Computed values

According to MACE-MPA-0+D3(BJ) (machine-learned potential), SrMnSO6 in P312 has a V/N of 12.0 A^3/atom.
At the DFT (PBEsol) level, SrZn₅Bi₄ in P3̄m1, #164 shows a V/N of 26.1 A^3/atom.
At the DFT (r2SCAN) level, In₂Pb in Fm3̄m, #225 shows a V/N of 32.8 A^3/atom.
At the DFT (r2SCAN) level, BeCu₂F₄ in I4̄2m, #121 shows a V/N of 11.1 A^3/atom.
According to PET-OMAD-S (machine-learned potential), PbMg₂Se₂Te in Immm, #71 has a V/N of 25.2 A^3/atom.
At the DFT (PBEsol) level, C₄H₁₂I₄N₂ in P1̄, #2 (under 1.5 GPa) shows a V/N of 12.9 A^3/atom. Experiment gives C4H12I4N2 (P-1) at ambient pressure a volume of 14.74 Å³/atom (295 K, diffraction).
According to MACE-MPA-0 (machine-learned potential), Mg5Y in Cmmm has a V/N of 24.6 A^3/atom.
According to LAK, LaTiNO2 in Pmma has a V/N of 12.7 A^3/atom.
At the DFT (r2SCAN) level, Sr2NiPdSe4 in C2/m shows a V/N of 25.4 A^3/atom.
According to DFT (PBEsol), Ta₇Pt₆ in R3̄m, #166 (uniaxially strained by -0.5% along [112̄0]) has a V/N of 16.5 A^3/atom.
According to DFT (r2SCAN), Al8As7Sb in R3 has a V/N of 21.8 A^3/atom.
At the r2SCAN+rVV10 level, Au2CuSb4 in R-3m shows a V/N of 23.1 A^3/atom.
At the DFT (r2SCAN) level, CsHgBr₃ in Pm3̄m, #221 shows a V/N of 35.3 A^3/atom. When CsHgBr3 (Pm-3m) is measured, the volume is 38.42 Å³/atom (diffraction).
According to WC, Sc4GeTe3 in Pm-3m (+2% biaxial strain in the (001) plane) has a V/N of 24.6 A^3/atom.
At the PET-OMat-S (machine-learned potential) level, ZrTiO₄ in P4̄2₁m, #113 (uniaxially strained by +1% along [001]) shows a V/N of 11.9 A^3/atom.
At the optPBE-vdW level, NiAuPd3Al in P-6m2 shows a V/N of 15.3 A^3/atom.
At the DFT (PBEsol) level, Pu₄As₃P in Pm3̄m, #221 shows a V/N of 23.4 A^3/atom.
At the r2SCAN+D3(BJ)-ATM+SOC level, AgAuCu₃In in P3m1, #156 shows a V/N of 14.8 A^3/atom.
At the CHGNet 0.3.0 (machine-learned potential) level, Cu₂HgGeSeTe₃ in Cm, #8 (biaxially strained by -1.2% in the (001) plane) shows a V/N of 27.9 A^3/atom.
According to DFT (r2SCAN), ZrTiVN3 in P-3m1 (P-3m1 order with 0% unlike pairs) has a V/N of 10.1 A^3/atom.
According to HSE12s, Au₂GaSn₂ in Cmc2₁, #36 (uniaxially strained by +1.2% along [010]) has a V/N of 24.3 A^3/atom.
According to DFT (r2SCAN), Ta5W2 in C2/m (-1.5% biaxial strain in the (001) plane) has a V/N of 17.1 A^3/atom.
At the HSE06+D3 level, C10H8Br2F2Sb2Pt in P-1 (+1% biaxial strain in the (100) plane) shows a V/N of 14.3 A^3/atom.
At the r2SCAN+D3(BJ) level, C₁₀H₁₂N₂O₈S₂ in P1̄, #2 (under 0.5 GPa) shows a V/N of 9.9 A^3/atom. In the lab, C10H12N2O8S2 (P-1) at ambient pressure shows a volume of 10.53 Å³/atom (diffraction).